Computed values

Ni8Te3 in P-3m1 | r²SCAN+rVV10 | volume per atom: 15.0 A^3/atom
BeAl2O4 in R3m | PBE0 | net magnetization: 0.00 μ_B/atom
Nb3TeI4Cl3 in P3m1 | r²SCAN+rVV10 | formation energy: -1.05 eV per atom
lanthanum yttrium oxide LaYO3 in P3m1 | r²SCAN | formation energy: -3.72 eV per atom
chromium vanadium oxide CrVO4 in Cmmm | PBE | maximum local moment m_max: 1.92 Bohr magnetons | saturation magnetization: 0.60 T | modulus of the electron spin polarization P(EF): 100 % | lowest energy among non-FM spin configurations, referenced to FM: 41 meV per magnetic atom; vs expt.: CrVO4 (Cmcm): ordered moment 2.1 μB (for Cr, 4.2 K)
sodium lithium barium fluoride NaLi2Ba3F9 in P63/mmc | r²SCAN | formation energy: -3.73 eV per atom
intermetallic Lu3Ir3Ga8 in Immm | r²SCAN | net magnetization: 0.00 μ_B/atom
iron chromium oxide Fe9Cr3O16 in C2/m | r²SCAN+U | crystallographic density Dx: 5.02 g cm⁻³ | E_compound − E_competing phases: 17 meV per atom
defect stannite ZnGa2Se4 | HSEsol | calculated Eg (direct): 2.07 eV | crystallographic density Dx: 5.29 g cm⁻³ | E_compound − E_competing phases: 7 meV per atom; vs expt.: band gap 2.32 eV (defective stannite, single crystal, 298 K, optical absorption); ZnGa2Se4 (phase not stated): density 5.215 g/cm³ (X-ray diffraction)
silver fluoride Ag3F8 in P-1 | r²SCAN (remark: the magnetic order is undecided) | lowest energy among non-FM spin configurations, referenced to FM: 0.0 meV per magnetic atom
NiMn(PO4)F in C2/c | PBE+U | net magnetization: 0.00 μ_B/atom
Fe(BF4)F in C2/c | PBEsol+U+V (U and V by linear response) | fundamental gap from Hubbard-corrected PBEsol (PBEsol+U+V): 5.72 eV
rubidium cadmium fluoride Rb2CdF4 in I4/mmm | r²SCAN | formation energy: -2.76 eV per atom
CoMn2FeO6(OH)2 in Pm | r²SCAN | maximum local moment m_max: 3.79 Bohr magnetons | saturation magnetization: 0.10 T | lowest energy among non-FM spin configurations, referenced to FM: -67.2 meV per magnetic atom
TaFe3 in P63/mmc | r²SCAN | crystallographic density Dx: 11.10 g cm⁻³ | E_compound − E_competing phases: 214 meV per atom | atomization energy per atom: 5.34 eV per atom | DOS at the Fermi level: 0.67 per eV per atom
Li2FeSiO4 in P21/m | r²SCAN+U | net magnetization: 0.00 μ_B/atom